| Formula | Symmetry | Functional | Result |
|---|---|---|---|
| ordered LiBaMgAlGe$_{0.5}$Si$_{0.5}$N$_{4}$ | C2 | an estimate of Ce³⁺'s light (PBEsol ΔSCF and a learned potential's force constants, scaled to measurement) | estimated Ce³⁺ 5d→4f emission energy 1.95 eV |
| LiMg$_{16}$Zn$_{15}$Te$_{31}$F | Cm | HSEsol | formation energy per atom -0.84 eV/atom |
| Ti2VC3 | P-3m1 | DFT-r2SCAN | formation energy per atom -0.84 eV/atom |
| ordered In$_{0.5}$Ga$_{0.5}$S | R3m | DFT-HSE06 | calculated E$_{g}$^dir 1.86 eV; calculated band gap including spin-orbit coupling 1.86 eV |